Computed values

As measured, MnF2 (P42/mnm) has a highest zone-centre phonon of 480.5 cm⁻¹ (rutile, antiferromagnetic, 5 K, Raman scattering). At the revPBE level, rutile-type manganous fluoride (remark: without LO-TO splitting) shows a highest optical phonon frequency at Γ of 421 cm^-1. At the rev-vdW-DF2 level, olivine-type lithium nickel phosphate (remark: without LO-TO splitting) shows a highest optical phonon frequency at Γ of 1074 cm^-1. Measurements on MnWO4 (P2/c) find a highest zone-centre phonon of 885 cm⁻¹ (Raman scattering). At the r2SCAN+D4 level, MnWO4 [P2/c] (remark: without LO-TO splitting) shows a highest optical phonon frequency at Γ of 847 cm^-1. When Sn4As3 (R3m) is measured, the highest zone-centre phonon is 178 cm⁻¹ (single crystal, polarized Raman). At the HSEsol level, Sn4As3 [R-3m, #166] (remark: without LO-TO splitting) shows a highest optical phonon frequency at Γ of 177 cm^-1. Experimentally, ZnCr2O4 (Fd-3m) has a highest zone-centre phonon of 688 cm⁻¹ (cubic spinel, single crystal, 300 K, Raman scattering). At the vdW-DF2 level, zinc chromite [Fd-3m, #227] (remark: without LO-TO splitting) shows a highest optical phonon frequency at Γ of 625 cm^-1. In the lab, BaF2 (Fm-3m) shows a highest zone-centre phonon of 240.9 cm⁻¹ (fluorite, single crystal, 300 K, Raman spectroscopy). According to LDA, frankdicksonite (barium difluoride) (remark: without LO-TO splitting) has a highest optical phonon frequency at Γ of 256 cm^-1. In experiments on Bi2Te3 (R-3m), the highest zone-centre phonon is 133 cm⁻¹ (rhombohedral, 300 K, Raman). At the r2SCAN+rVV10 level, rhombohedral Bi2Te3 [R-3m] (remark: without LO-TO splitting) shows a highest optical phonon frequency at Γ of 146 cm^-1. Experimentally, CaS (Fm-3m) has a highest zone-centre phonon of 229 cm⁻¹ (single crystal, infrared reflection). At the BEEF-vdW level, rock-salt CaS [Fm-3m] (remark: without LO-TO splitting) shows a highest optical phonon frequency at Γ of 206 cm^-1. At the PBEsol, harmonic, on the crystal relaxed again in that level, dipotassium chromate [Pnma, #62] (remark: without LO-TO splitting) shows a highest optical phonon frequency at Γ of 959 cm^-1. According to PBE, Bi2MnTe4 [R-3m] (remark: without LO-TO splitting) has a highest optical phonon frequency at Γ of 145 cm^-1. Experimentally, Li2IrO3 (C2/m) has a highest zone-centre phonon of 640 cm⁻¹ (powder, micro-Raman). At the rVV10 level, alpha-Li2IrO3 [C2/m] (remark: without LO-TO splitting) shows a highest optical phonon frequency at Γ of 575 cm^-1. As measured, CuS (hexagonal covellite, P63/mmc) has a highest zone-centre phonon of 474.6 cm⁻¹ (powder, nanostructure, Raman spectroscopy). According to r2SCAN0, covellite copper(II) sulphide (remark: without LO-TO splitting) has a highest optical phonon frequency at Γ of 525 cm^-1. At the optB86b-vdW level, dodecacalcium hepta-aluminate [I-4, #82] (remark: without LO-TO splitting) shows a highest optical phonon frequency at Γ of 911 cm^-1. In experiments on NiWO4 (P2/c), the highest zone-centre phonon is 892 cm⁻¹ (monoclinic wolframite, single crystal, 300 K, polarized Raman scattering). At the PBE+U level, NiWO4 [P2/c] (remark: without LO-TO splitting) shows a highest optical phonon frequency at Γ of 861 cm^-1. According to optB86b-vdW, stannite-type copper cobalt tin sulphide (remark: without LO-TO splitting) has a highest optical phonon frequency at Γ of 324 cm^-1. In the lab, BaSe (Fm-3m) shows a highest zone-centre phonon of 100 cm⁻¹ (infrared reflection TO mode). According to PBE, NaCl-type barium monoselenide (remark: without LO-TO splitting) has a highest optical phonon frequency at Γ of 99 cm^-1. At the BEEF-vdW level, inverse spinel magnesium ferrite [Imma, #74] (remark: without LO-TO splitting) shows a highest optical phonon frequency at Γ of 606 cm^-1. In experiments on Mg2Si (Fm-3m), the highest zone-centre phonon is 267 cm⁻¹ (at 300 K). At the r2SCAN+D4 level, antifluorite dimagnesium silicide (remark: without LO-TO splitting) shows a highest optical phonon frequency at Γ of 289 cm^-1. Measurements on BaMoO4 (I41/a) find a highest zone-centre phonon of 892 cm⁻¹ (spontaneous Raman). At the AM05 level, tetragonal barium molybdate(VI) (remark: without LO-TO splitting) shows a highest optical phonon frequency at Γ of 891 cm^-1. When CuGaO2 (R-3m) is measured, the highest zone-centre phonon is 729 cm⁻¹ (rhombohedral delafossite, Raman spectroscopy). According to B3LYP, delafossite CuGaO2 [R-3m] (remark: without LO-TO splitting) has a highest optical phonon frequency at Γ of 709 cm^-1. According to MS2, aluminium tungstate [Pbcn, #60] (remark: without LO-TO splitting) has a highest optical phonon frequency at Γ of 1058 cm^-1. In the lab, MnO (Fm-3m) shows a highest zone-centre phonon of 293.6 cm⁻¹ (rhombohedrally distorted rock salt, type-II antiferromagnetic, single crystal, 4.3 K, inelastic neutron scattering). At the optB86b-vdW level, rock-salt MnO [Fm-3m] (remark: without LO-TO splitting) shows a highest optical phonon frequency at Γ of 278 cm^-1. As measured, RbCoF3 (Pm-3m) has a highest zone-centre phonon of 372.6 cm⁻¹ (infrared reflectivity fit). According to r2SCANh, RbCoF3 [Pm-3m] (remark: without LO-TO splitting) has a highest optical phonon frequency at Γ of 391 cm^-1. In the lab, BP (F-43m) shows a highest zone-centre phonon of 794 cm⁻¹ (zinc blende, 300 K, Raman scattering). At the r2SCAN0 level, zinc-blende boron monophosphide [F-43m, #216] (remark: without LO-TO splitting) shows a highest optical phonon frequency at Γ of 853 cm^-1.